Formula & Symmetry & Case & experimental value & Theory & Remark & Result \\
\hline
Ni2MgP & Pnma & ε_[001] = -1%, uniaxial & - & DFT-PBE & - & mean density of states in a window of roughly ±0.4 eV centred on EF 0.389 states/eV per atom \\
YIn2ScN4 & P3m1 & - & - & PET-MAD-S 1.6 (machine-learned potential) & - & elastic constant C44 53.97 GPa; νH 0.349; longitudinal sound speed in the polycrystalline material 5.506 km s⁻¹; aggregate shear-wave velocity VS 2.654 km s⁻¹; θD from the mean sound velocity 354.0 K \\
SnPdCuAg & F-43m & - & - & PET-MAD-S 1.6 (machine-learned potential) & - & formation energy per atom -0.08 eV per atom \\
vacancy-ordered double perovskite SnRb2Br6 & - & (001) in-plane biaxial strain of -0.75% & - & HSE06@PBE & - & theoretical minimum vertical band gap 2.244 eV \\
Fe3PtNi4 & P4/mmm & +1% uniaxial strain along [001], other dimensions held & - & EAM (force field) & - & strain energy Es 0.727 meV per atom; longitudinal stress in uniaxial tension (+) or compression (−) 2.048 GPa \\
Y2InGaO6 & P-6m2 & - & - & BLYP & - & theoretical minimum vertical band gap 2.686 eV \\
In2Sc3N5 & R-3m & (0001) in-plane biaxial strain of -0.75% & - & DFT-HSE06 & - & theoretical electronic band gap 2.28 eV \\
Nb2BiAgO6 & Pmm2 & - & - & LAK & - & theoretical minimum vertical band gap 0.441 eV \\
epsilon-FeSi & - & ε_[111] = -1.6%, uniaxial & - & SevenNet-0 (machine-learned potential) & - & strain energy Es 1.621 meV per atom; longitudinal stress in uniaxial tension (+) or compression (−) -2.954 GPa \\
InScN2 & Pmm2 & (001) in-plane biaxial strain of +1.5% & - & SCAN & doubtful & mh* (harmonic average over directions) 0.691 mₑ \\
SrC2-II & C2/c & ε_[001] = -3%, uniaxial & unstrained SrC2 (I4/mmm): highest zone-centre phonon = 1850 cm⁻¹ (powder) & DFT-PBE & without LO-TO splitting & highest Γ-point phonon frequency 1868 cm⁻¹ \\
Ga3Sc2AlPN5 & P3 & +4.5% biaxial strain in the (11-20) plane & - & DFT-HSE06 & - & theoretical electronic band gap 3.07 eV \\
HfTiO4 & P4/mmm & - & HfTiO4 (orthorhombic, Pbcn): optical gap = 3.42 eV (film, annealed, indirect allowed transition, XPS Hf:Ti 0.38:0.62, optical absorption) & GW (G0W0 from PBE) & - & theoretical electronic band gap 2.72 eV \\
WMoS3Se & P3m1 & -2.4% uniaxial strain along [0001] & - & PBE+D3(BJ) & - & strain averaged over the two transverse directions 0.123 % \\
AlGa4As5 & I-4 & (001) in-plane biaxial strain of -2.4% & - & r²SCAN+rVV10 & - & mh* (harmonic average over directions) 0.152 mₑ \\
CdMgI4 & - & 2D slab & - & PBE+D3 & - & EA 3.75 eV \\
SnZnO2 & P4mm & - & - & PBE+D3(BJ) & doubtful & me* 0.32 mₑ \\
Ag & R-3m & ε_[1-100] = +1.5%, uniaxial & - & DFT (LDA) & doubtful & strain energy Es 1.569 meV per atom \\
GaAl3Cd2S8 & C2 & - & - & revTPSS & doubtful & mh* (harmonic average over directions) 1.198 mₑ \\
NiNa2F6 & Fm-3m & - & - & vdW-DF-cx & - & theoretical electronic band gap 1.42 eV \\
Ni2LuB2C & I4/mmm & - & a = 3.463 Å (298 K) & DFT-PBEsol & - & lattice parameter a 3.431 Å; c 10.47 Å; D_calc 8.783 g/cm^3; mean nearest-neighbor separation 1.834 Å; shortest C–X distance (X in the first shell) 1.490 Å; longest C bond length in the first coordination shell 1.490 Å \\
Sn2HfS4Se2 & - & 2D slab, under an in-plane biaxial strain of -2.4% & - & DFT-PBE & - & theoretical electronic band gap 0.60 eV \\
B1 InN & - & at the lattice parameters of ScN & unstrained InN (P63mc): band gap = 0.7 eV (approximate) & DFT-HSE06 & - & theoretical electronic band gap 2.03 eV \\
PbSiSb2 & R3m & external pressure of 1 GPa & - & rev-vdW-DF2 & - & volume strain εV -15.05 % \\